## YZr2N3 (I4/mmm), +0.5% biaxial strain in the (001) plane
HSE06 results
calculated band gap: 0.00 eV

## tetragonal GaAl3P2Sb2 (P-4m2)
DSH results
calculated band gap: 1.55 eV

## tetragonal IrCo2Al3 (P4/mmm)
HSE06 results
calculated band gap: 0.00 eV

## orthorhombic CdZn3TeSSe2 (Amm2)
PBEsol results
calculated band gap: 0.00 eV

## tetragonal InGaB2N4 (I-42m)
HSE06 results
calculated band gap: 3.33 eV

## rhombohedral ScAl2CNO (R-3m), +1.5% uniaxial strain along [11-20]
mBEEF results
calculated band gap: 0.60 eV

## SrLaNb2O6 (I-42m)
HSE06 results
calculated band gap: 0.00 eV

## tetragonal CaAuZn2Si (I4mm), -2.4% uniaxial strain along [100]
r²SCAN+SOC results
calculated band gap: 0.00 eV

## Pd3Se2 (R32), at 5 GPa
PBEsol results
calculated band gap: 0.00 eV

## MgSnBr6 (R-3), -3% biaxial strain in the (0001) plane
evGW@r²SCAN results
calculated band gap: 3.51 eV

## Hg4AsP7 (P1)
HSE06 results
calculated band gap: 1.72 eV

## Zr3Pd4Bi2As2 (I-42m)
HSE06 results
calculated band gap: 0.56 eV

## rhombohedral Sc2GeS (R-3m)
LDA results
calculated band gap: 0.00 eV

## trigonal Hf4VS6Se4 (P3m1), on the lattice of Hf4ZrS6Se4
r²SCAN+D3(BJ) results
calculated band gap: 0.00 eV

## hexagonal ZnRuAs (P-62m)
N12-SX results
calculated band gap: 0.00 eV

## cubic LaOF (F-43m)
PBEsol+SOC results
calculated band gap: 4.80 eV

## TlTaF6 (R-3)
HSE06 results
calculated band gap: 6.44 eV

## V4AlMo3 (Fmmm)
HSE06 results
calculated band gap: 0.00 eV

## tetragonal BaSe3 (P-421m), +1.2% uniaxial strain along [100]
sX-LDA results
calculated band gap: 1.47 eV
experiment: unstrained BaSe3 (P-421m): band gap = 1.6 eV (powder, optical absorption edge)

## monoclinic AgPb2Br5 (C2/c)
PBEsol results
calculated band gap: 1.75 eV

## monoclinic HfZrTi2Ni4Ge4 (Pm)
LDA results
calculated band gap: 0.65 eV

## MgHgS2 (Pmc21)
HSE06 results
calculated band gap: 2.22 eV

## triclinic Ca2Ga4Se5S3 (P1)
HSE06 results
calculated band gap: 3.06 eV

## orthorhombic SrYAuSe3 (Cmcm)
HISS results
calculated band gap: 2.38 eV